compound  space group  case  method  remark  result  experiment
HfSSe  -  freestanding sheet, -1.6% uniaxial strain along a shortest lattice vector  SevenNet-0 (machine-learned potential)  without LO-TO splitting  highest-frequency Γ mode without LO–TO splitting 301 cm^-1  -
Na2LiAlH6  Fm-3m  +1% uniaxial strain along [110]  DFT-PBEsol  without LO-TO splitting  highest-frequency Γ mode without LO–TO splitting 1640 cm^-1  -
B2 nickel monoaluminide  Pm-3m, No. 221  -  DFT-PBEsol  -  average DOS within approximately ±0.2 eV of the Fermi level 0.414 states/eV per atom; average Fermi velocity 7.342 10⁵ m/s  -
B2 RhFe  -  -  MACE-MPA-0 (machine-learned potential)  -  G_H 59.65 GPa; Young's modulus (Voigt–Reuss–Hill average) 162.6 GPa; second-order elastic constant C11 229.5 GPa; second-order elastic constant C12 182.5 GPa; second-order elastic constant C44 109.1 GPa; polycrystalline Poisson's ratio ν (Hill average) 0.363  Young's modulus 170 GPa (measured Young's modulus)
Ag3AsS3  R3c  +3% uniaxial strain along [0001]  DFT (LDA)  -  m_h* (harmonic average over directions) 0.485 m0  -
MgZn5STe5  P3m1  on the lattice of CdZn5STe5  DFT-r2SCAN  -  G_H 21.50 GPa; Young's modulus (Voigt–Reuss–Hill average) 56.06 GPa; second-order elastic constant C11 76.90 GPa; second-order elastic constant C12 34.91 GPa; second-order elastic constant C13 26.70 GPa  -
ordered Sc0.75Al0.25N  R-3m, No. 166  -  optB88-vdW  -  calculated E_g 0.27 eV  -
cubic barium metastannate  -  started as P4mm  DFT-PBEsol  -  formation energy from the elements -2.26 eV per atom  -